According to GGA-PBEsol, X2 phase Y$_{2}$SiO$_{5}$ (ε$_{biax}$ = -1% in the (001) plane) has an atomic volume of 13 A^3/atom. When unstrained Y2SiO5 (C2/c) is measured, the volume is 13.32 Å³/atom (diffraction). According to SevenNet-0 (machine-learned potential), monoclinic Zr$_{8}$Co$_{2}$N [C2/m] (uniaxial strain ∥ [010]: +1.2%) has an atomic volume of 19 A^3/atom. According to PET-MAD-S 1.6+D3(BJ) (machine-learned potential), rhombohedral Be$_{3}$Zn$_{4}$S$_{5}$Se$_{2}$ [R3m] has an atomic volume of 18 A^3/atom. At the r2SCAN meta-GGA level, rhombohedral Y$_{3}$MnFeSb$_{3}$O$_{14}$ [R$\bar{3}$m] shows an atomic volume of 12 A^3/atom. At the GGA-PBEsol level, monoclinic WCo$_{4}$Ir$_{4}$ [Cm] shows an atomic volume of 13 A^3/atom. At the GGA-PBEsol level, tetragonal UPSe [P4/nmm] shows an atomic volume of 20 A^3/atom. As measured, it has a volume of 21.30 Å³/atom (diffraction). According to rev-vdW-DF2, orthorhombic SiTe [Cmc2$_{1}$] (P21 before optimization) has an atomic volume of 28 A^3/atom. At the SOGGA level, Ca3SiO [Imma] (-0.5% uniaxial strain along [010]) shows an atomic volume of 20 A^3/atom. In experiments on unstrained Ca3SiO (Pnma), the volume is 20.98 Å³/atom (diffraction). According to rev-vdW-DF2, 1T-VS$_{2}$ [P$\bar{3}$m1] has an atomic volume of 17 A^3/atom. According to GGA-PBEsol, tetragonal Zr$_{2}$PdSi$_{2}$ [P4/mbm] has an atomic volume of 17 A^3/atom. According to r2SCANh+SOC, SnSi4Ge4C [Cm] (+0.75% biaxial strain in the (100) plane) has an atomic volume of 20 A^3/atom. According to GGA-PBEsol, cubic Ni$_{2}$AuIn [Pm$\bar{3}$m] has an atomic volume of 14 A^3/atom. At the DFT-LDA level, monoclinic WAs$_{2}$ [C2/m] (ε$_{biax}$ = +1.2% in the (100) plane) shows an atomic volume of 17 A^3/atom. At the GGA-PBEsol level, hexagonal MgNi$_{2}$Te$_{3}$ [P6$_{3}$22] (ε$_{biax}$ = -1.6% in the (0001) plane) shows an atomic volume of 20 A^3/atom. At the HSE06 hybrid DFT level, ZrIr2Pt [P4/mmm] shows an atomic volume of 16 A^3/atom. According to HSE06+D3(BJ), C6H4BCl3N2Se [C2/m] (at 4.5 GPa) has an atomic volume of 12 A^3/atom. Measurements on C6H4BCl3N2Se (C2/m) at ambient pressure find a volume of 14.43 Å³/atom (296 K, diffraction).